Computed values

With r2SCAN, we obtain for BiInSe2 (R-3m) (remark: without LO-TO splitting) a highest-frequency Γ mode without LO–TO splitting of 131 cm⁻¹.
Calculations on Sc2In2AlN5 (R3m, no. 160) (pressurized to 4 GPa) with r2SCAN (remark: without LO-TO splitting) yield a highest-frequency Γ mode without LO–TO splitting of 694 cm⁻¹.
Calculations on InB3Sb2As2 (Amm2, no. 38) ((001) biaxial strain, ε∥ = -4.5%, ε⊥ = 0) with MACE-MPA-0 (machine-learned potential) (remark: without LO-TO splitting) yield a highest-frequency Γ mode without LO–TO splitting of 522 cm⁻¹.
Calculations on LiScTe2 (R-3m, no. 166) with PBEsol (remark: without LO-TO splitting) yield a highest-frequency Γ mode without LO–TO splitting of 267 cm⁻¹.
Calculations on CsCuC2 (P4/mmm, no. 123) with HSE06 (remark: without LO-TO splitting) yield a highest-frequency Γ mode without LO–TO splitting of 2030 cm⁻¹. Measurements on CsCuC2 (P42/mmc) find a highest zone-centre phonon of 1945 cm⁻¹ (powder, Raman).
Calculations on zinc-blende ZnTe (+1.5% [001]/[110] shear strain) with r2SCAN+D3(BJ)-ATM (remark: without LO-TO splitting) yield a highest-frequency Γ mode without LO–TO splitting of 182 cm⁻¹. As measured, unstrained ZnTe (zinc blende, F-43m) has a highest zone-centre phonon of 177 cm⁻¹ (single crystal, 300 K, off-resonance Raman).
Calculations on Ba2RuRhGe2 (P-4m2, no. 115) (+1% axial strain in the [100] direction) with PBEsol (remark: without LO-TO splitting) yield a highest-frequency Γ mode without LO–TO splitting of 256 cm⁻¹.
Calculations on ZrCuIn (P63mc) with WC (remark: without LO-TO splitting) yield a highest-frequency Γ mode without LO–TO splitting of 227 cm⁻¹.
With PET-OMAD-S (machine-learned potential), we obtain for Mg2YSi2 (P4/mmm, no. 123) (remark: without LO-TO splitting) a highest-frequency Γ mode without LO–TO splitting of 481 cm⁻¹.
With PET-OMAD-S (machine-learned potential), we obtain for Sc4YN5 (Immm, no. 71) (remark: without LO-TO splitting) a highest-frequency Γ mode without LO–TO splitting of 645 cm⁻¹.
With HSE06, we obtain for C54 TiGe2 (-0.5% axial strain in the [001] direction) (remark: without LO-TO splitting) a highest-frequency Γ mode without LO–TO splitting of 329 cm⁻¹.
Calculations on Rb3Al2GaBi3H3 (R3, no. 146) (+3% strain along [1-100], no Poisson relaxation) with HSE06 (remark: without LO-TO splitting) yield a highest-frequency Γ mode without LO–TO splitting of 1596 cm⁻¹.
Calculations on Hf2TaNbN4 (P3m1, no. 156) with PBEsol (remark: without LO-TO splitting) yield a highest-frequency Γ mode without LO–TO splitting of 658 cm⁻¹.
With SevenNet-l3i5 (machine-learned potential), we obtain for HfTiNbAu (P4mm, no. 99) (remark: doubtful: it relaxed to a cell whose proportions differ from the given one's by over 8%; without LO-TO splitting) a highest-frequency Γ mode without LO–TO splitting of 240 cm⁻¹.
With HISS, we obtain for beta-WB (-1.2% axial strain in the [010] direction) (remark: without LO-TO splitting) a highest-frequency Γ mode without LO–TO splitting of 680 cm⁻¹.
With PET-MAD-S 1.6 (machine-learned potential), we obtain for SrMg2H6 (P-31m) (remark: without LO-TO splitting) a highest-frequency Γ mode without LO–TO splitting of 1353 cm⁻¹.